DFT results

Compound	Space group	System	measured	Functional	Remark	Cell volume per atom [A^3/atom]
Ti3Al	P63/mmc	+1.2% biaxial strain in the (10-10) plane	unstrained Ti3Al (P63/mmc): volume 16.72 Å³/atom (300 K, diffraction)	r²SCAN-L	-	16.7
TaW7	C2/m	-	-	r²SCAN	-	16.1
Zr4N	Cmce	-	-	MACE-MPA-0 (machine-learned potential)	-	19.4
W4Mo3	I4/mmm	+1% uniaxial strain along [110]	-	PET-MAD-S 1.6 (machine-learned potential)	-	16.0
MgHgSi2As4	Fmm2	-	-	GGA-PBEsol	-	23.6
Ca2ScBiO6	Fm-3m	-	-	HSE	-	13.5
NbWS2Se2	Pm	+1.6% biaxial strain in the (001) plane	-	rev-vdW-DF2	-	20.4
Hg3ZnS3Te	Pm	-	-	r²SCAN	-	26.6
ScGe2SbTe5	P3m1	+2% biaxial strain in the (0001) plane	-	r²SCAN+rVV10	-	29.8
AgBC4N4	P-43m	-	-	GGA-PBEsol	-	18.3
RbBiS2	R3m	-	-	PET-OMat-S (machine-learned potential)	-	29.5
RbPbBi	P63mc	-	-	GGA-PBEsol	-	41.3
CsK2AsO4	I-42m	+1% uniaxial strain along [110]	-	r²SCAN	-	20.2
PtAu15	P-6m2	-	-	LAK	-	19.1
Mg2SnZnO4	P2/m	-	-	MACE-MPA-0 (machine-learned potential)	-	11.7
Pd	Fm-3m	+1.5% biaxial strain in the (111) plane	unstrained Pd (Fm-3m): volume 14.75 Å³/atom (diffraction)	LAK	-	16.6
CdHgZn3Se5	Imm2	+2% biaxial strain in the (001) plane	-	Stillinger-Weber (force field)	-	25.2
Sr2HfSnO6	C2/m	-	-	GGA-PBEsol	-	13.4
BaBiTe2F	C2/m	-	-	rVV10	-	32.8
WPt4S7Se3	P3m1	-	-	rev-vdW-DF2	-	19.2
Ta2NiAs	P21/m	+2% biaxial strain in the (100) plane	-	GGA-PBEsol	-	15.3
VNb2ZrSi4	Pmmm	at 12 GPa	-	GGA-PBEsol	-	14.3
In7As4Sb3	R3	-	-	r²SCAN	-	31.2
beta-Cr2N	P-31m	-0.8% uniaxial strain along [0001]	unstrained Cr2N (P-31m): volume 9.97 Å³/atom (diffraction)	GGA-PBEsol	-	9.4
γ-tellurium dioxide	-	-	volume 15.23 Å³/atom (diffraction)	GGA-PBEsol	-	15.1
Ba2SrRu3O9	R-3m	at 3 GPa	-	GGA-PBEsol	-	12.8
La4PdO7	C2/m	-0.5% uniaxial strain along [001]	unstrained La4PdO7 (C2/m): volume 15.51 Å³/atom (diffraction)	HSE	-	15.3
Zn5HgSe3Te3	P3m1	-	-	r²SCAN	-	26.7
barium iron tantalate	P4/mmm	+1.6% biaxial strain in the (001) plane	-	r²SCAN	not the ground state	13.7
Sc8Au6ZnIn	C2/m	-	-	GGA-PBEsol	-	19.2
Sc6TeO12	R-3	at 8 GPa	-	CHGNet 0.3.0 (machine-learned potential)	-	11.1
tetragonal BiOBr	P4/nmm	-1.5% biaxial strain in the (001) plane	unstrained BiOBr (P4/nmm): volume 20.64 Å³/atom (diffraction)	rev-vdW-DF2	-	21.0